Computed values

(110) Co surface (Fm3̄m, #225), 5.0-Å-thick slab by DFT-LDA -> magnetic moment 1.70 μB/atom
RbCdBr3 (Pm-3m) by GGA-PBE -> calculated band gap 0.84 eV
(112̄0) YAuGe surface (P6₃mc, #186), 9.0-Å-thick slab by GGA-PBE -> electron affinity 3.94 eV
Si8GeCSn6 (Cm) by AM05 -> formation energy 0.30 eV/atom
NbSeTe (P3̄m1, #164), ultrathin sheet, 5-layer by DFT-LDA -> density of states within about 0.2 eV of the Fermi level 1.013 states/eV per atom
Mo₃W₃CoIr (R3, #146) by SCAN -> magnetic moment 0.33 μB/atom
LaPt₅ (Cmmm, #65) by r2SCAN meta-GGA -> density of states within about 0.4 eV of the Fermi level 0.619 states/eV per atom
Hf₂Zr₄CN₅ (C2/m, #12) by WC -> calculated band gap 0.00 eV
ZrTiSn₃Se₁₀ (Cm, #8) by r²SCAN+rVV10 (remark: doubtful: it includes the strain energy of another functional's geometry) -> energy of mixing from Zr2Sn3Se10 and Ti2Sn3Se10 in the C2/m structure 1.225 meV/atom
CuPt-ordered InAlP₂ (R3m, #160), Pb_In, 1/7 substitution by SevenNet-l3i5 (machine-learned potential) -> substitution energy 0.94 eV
CoNiAl₂ (Pmm2, #25) by GGA-PBE -> density of states within about 0.2 eV of the Fermi level 0.632 states/eV per atom, mean Fermi velocity 3.048 10⁵ m/s
SnSi7C8 (R3m), B substituting for C (site 7 of 8), 12.5% B by GGA-PBE -> calculated gap between filled and empty levels 0.000 eV
LiSrN (P4₂/mmc, #131), Srᵢ⁰, 24-site supercell by PBE+D3 (remark: doubtful) -> net spin moment of the cell 0.000 μB
Ta2O5 (Pmmn), (010) surface, 13.0 Å film by r2SCAN meta-GGA -> ionization potential 5.88 eV
(112̄0) Mg₂PCl surface (P3m1, #156), 7.9-Å-thick slab by GGA-PBEsol (remark: doubtful: it includes the strain energy of another functional's geometry) -> surface energy 0.65 J/m2
(110) FeCo₂Pt surface (Pmmm, #47), 6.3-Å-thick slab by GGA-PBEsol -> mean distance to the nearest neighbour 2.455 Å, distance between the film's outermost nuclei 4.212 Å, shortest distance between two atoms 2.356 Å
Mo₃SeS₅, ultrathin sheet by HSE06 hybrid DFT (remark: doubtful) -> electron affinity 3.77 eV
BiSbI₆ (P312, #149), ultrathin sheet, 1 monolayer by PBE+D3(BJ) -> electron affinity 3.90 eV
HfO₂ (Pca2₁, #29) by DFT-LDA -> calculated band gap 4.13 eV [observed: HfO2 (P21/c): band gap = 5.9 eV]
(100) IrCoGe₂ surface (P2₁, #4), 14.2-Å-thick slab by PET-OMat-S (machine-learned potential) -> surface energy 1.32 J/m2
NbVN₂ (Pmm2, #25), Sb_Nb, doped with 25% antimony by r2SCAN meta-GGA -> lattice constant a 2.806 Å, lattice constant b 2.874 Å, lattice constant c 4.965 Å, mean distance from the doped site to its 6 nearest neighbours 2.298 Å, change in volume per atom 2.720 %
GeCrTe₃, ultrathin sheet by GGA-PBEsol -> ionization potential 4.87 eV
Ga₂TeSe (P6₃mc, #186), ultrathin sheet, 3-layer by PBE+D3 -> hole mass (harmonic mean over directions) 1.728 m_e
(112̄0) GaAlN₂ surface (P3m1, #156), 4.7-Å-thick slab by DFT-LDA -> mean distance to the nearest neighbour 1.830 Å, distance between the film's outermost nuclei 3.193 Å, shortest distance between two atoms 1.790 Å
BaHgO₂ (R3̄m, #166) by PBEsol+D3(BJ) -> formation energy -1.70 eV/atom
GeSb2Se2Te2 (R3m), Cd substituting for Sb (next to 6 Se), 1 in 8 by rev-vdW-DF2 -> substitution energy -0.46 eV
(100) eta2-AlCu surface, 6.0-Å-thick slab by EAM (force field) -> surface energy 1.54 J/m2
(110) B2 CoFe surface, 6.0-Å-thick slab by GGA-PBE -> surface energy 2.33 J/m2
(112̄0) Si₅CGe₄ surface (R3m, #160), 3.8-Å-thick slab by r2SCAN meta-GGA -> ionization potential 5.25 eV
Y₂Hf₂O₇ (C2/m, #12) by GGA-PBEsol -> volume 15.9 Å³/atom
(100) D022 VNi₃ surface, 8.7-Å-thick slab by PET-OMat-S (machine-learned potential) -> surface energy 2.70 J/m2
Ga3P2As (Imm2), (010) surface, 17.8 Å film by SCAN -> ionization potential 5.36 eV